Computed values

- Ca₂Pt₃AuSi₄ (P4̄m2, tetragonal): r2SCAN Au quadrupolar coupling magnitude 58.1 MHz, highest nuclear quadrupole resonance frequency of gold 29.1 MHz
- hexagonal Pd₂Ge(101̄0)/cubic RuSi(100) contact: r2SCAN+rVV10 with HSE06 band edges (remark: this method failed a lab check: a barrier's change between two metals on one substrate) φBn 0.41 eV, φBp 0.23 eV
- Na₂CdPaS₄ (P2/m, monoclinic): r2SCAN volume 22.7 Å^3/atom
- SrMn₂As₂ (I4/mmm, tetragonal): r2SCAN+SOC Mn orbital moment for magnetization along the c axis 0.017 μ_B, μ_orb of Mn (spins ∥ a) 0.015 μ_B
- TlAg₂OsCl₈ (P1̄, triclinic): r2SCAN+rVV10 Os quadrupolar coupling magnitude 125 MHz, highest nuclear quadrupole resonance frequency of osmium 65.9 MHz
- ScZrAu (Cmcm): r2SCAN EFG tensor eigenvalue Vzz for Au 10.3 ×10²¹ V/m², η of the EFG at Au 0.01, Au quadrupolar coupling magnitude 137 MHz, highest nuclear quadrupole resonance frequency of gold 68.4 MHz
- TiGeO₄ (P2₁/c, monoclinic), T = 300 K: r2SCAN κL along a in a single 100 nm grain 4.8 W/(m K), intragranular κ_lat along the b axis (grain size 100 nm) 4.8 W/(m K), κL along c in a single 100 nm grain 5.7 W/(m K)
- monoclinic Ba₂BiSbO₆, Co incorporated on the Sb sublattice (Co(Sb)), at the allowed chemical potentials that minimize its formation energy: r2SCAN with HSE06 band edges (remark: further charges may be stable) formation energy ΔEf with the Fermi level at the center of the bandgap 0.26 eV
- Sr₄ZnGa (P4/mmm, tetragonal): r2SCAN+rVV10 EFG tensor eigenvalue Vzz for Zn -0.02 ×10²¹ V/m², EFG tensor eigenvalue Vzz for Ga -3.74 ×10²¹ V/m², η of the EFG at Ga 0.00, Ga quadrupolar coupling magnitude 15.4 MHz, highest nuclear quadrupole resonance frequency of gallium 7.72 MHz
- half-Heusler TmPtSb, Tm vacancy (V(Tm)): HSE06 (remark: 4f levels left out) acceptor ionization energy (0/1−) 0.01 eV, (0/1−) CTL below the CBM 0.60 eV, (1−/2−) CTL above the VBM 0.06 eV, (1−/2−) CTL below the CBM 0.55 eV, (2−/3−) CTL above the VBM 0.13 eV, (2−/3−) CTL below the CBM 0.48 eV
- Ca₄AuIn₃ (P4/mmm, tetragonal): r2SCAN EFG tensor eigenvalue Vzz for Au -3.10 ×10²¹ V/m², η of the EFG at Au 0.00, Au quadrupolar coupling magnitude 41.0 MHz, highest nuclear quadrupole resonance frequency of gold 20.5 MHz
- CrFeRh (I4mm, tetragonal): r2SCAN+SOC Cr orbital moment for magnetization along the c axis -0.015 μ_B, Fe orbital moment for magnetization along the c axis 0.052 μ_B, Rh orbital moment for magnetization along the c axis 0.044 μ_B, Cr orbital moment for magnetization along the b axis -0.003 μ_B, Fe orbital moment for magnetization along the b axis 0.044 μ_B, Rh orbital moment for magnetization along the b axis 0.044 μ_B
- BiCuO₂ (P2₁/m, monoclinic): GW (G0W0 from r2SCAN) theoretical lowest direct bandgap 2.07 eV, theoretical electronic band gap Eg with SOC included 1.70 eV, theoretical min. direct gap (incl. SOC) 1.98 eV
- GaNbO₄ (C2/m, monoclinic), Cl incorporated on the O sublattice (Cl(O)), Wyckoff 4i, at 0.14 0 0.02 in direct coordinates: r2SCAN with HSE06 band edges donor ionization energy (1+/0) 0.95 eV
- HfTi2Te4 (C2/m): r2SCAN+SOC orbital moment μL of Hf for spins parallel to [−0.09 0 1] -0.024 μ_B, orbital moment μL of Ti for spins parallel to [−0.09 0 1] -0.010 μ_B, Hf orbital moment for magnetization along the b axis -0.028 μ_B
- MnVP₂O₇ (C2, monoclinic), T = 300 K: r2SCAN+U % of heat-carrying phonon scattering from 4ph processes 34
- tetragonal BaS₃(100)/hexagonal InN(0001)A heterointerface: r2SCAN+rVV10 with HSE06 band edges hole barrier from the film into the substrate -0.23 eV, electron barrier from the substrate into the film 1.54 eV
- Si₀.₉₀₆₂₅Sn₀.₀₉₃₇₅/Si₀.₇₁₈₇₅Ge₀.₂₈₁₂₅ heterostructure (substrate: Si(001)): HSE06+SOC (remark: the electron barrier from the first layer into the second missed its lab check) hole barrier from the first layer into the second layer 0.035 eV
- SrAu(SeO₃)₂ (C2/c, monoclinic): r2SCAN EFG tensor eigenvalue Vzz for Au 21.9 ×10²¹ V/m², η of the EFG at Au 0.39
- TiFeIrGe (F4̄3m, cubic): r2SCAN+SOC Fe orbital moment for magnetization along the c axis 0.024 μ_B, Ir orbital moment for magnetization along the c axis 0.020 μ_B, μ_orb of Fe (spins ∥ a) 0.020 μ_B
- MgBe₂Te₃ (Cc, monoclinic), Be self-interstitial (Beᵢ): r2SCAN+rVV10 with HSE06 band edges (2+/1+) CTL above the VBM 1.40 eV, (2+/1+) CTL below the CBM 1.36 eV, (1+/0) CTL above the VBM 1.77 eV, donor ionization energy (1+/0) 0.98 eV, acceptor ionization energy (0/1−) 2.40 eV, (0/1−) CTL below the CBM 0.36 eV
- AuGa₂/AlP(001): r2SCAN with HSE06 band edges (remark: this method failed a lab check: a barrier's change between two contacts on one III–V crystal; this method failed a lab check: a barrier's change between two nitrides or other such compounds on Si or Ge) φBn 1.06 eV, φBp 1.20 eV
- YOF (Pnma, orthorhombic), C incorporated on the O sublattice (C(O)), at the allowed chemical potentials that minimize its formation energy: r2SCAN with HSE06 band edges defect formation energy of the +2 charge state for EF at the valence band edge -2.51 eV
- orthorhombic BaCO₃ (Pnma, orthorhombic), T = 300 K: r2SCAN a-axis lattice thermal conductivity 2.7 W/(m K), lattice thermal conductivity along the b axis 3.0 W/(m K), c-axis lattice thermal conductivity 2.9 W/(m K); vs expt.: thermal conductivity = 2.3 W/(m K) (polycrystal, 99% dense, 308 K, steady state)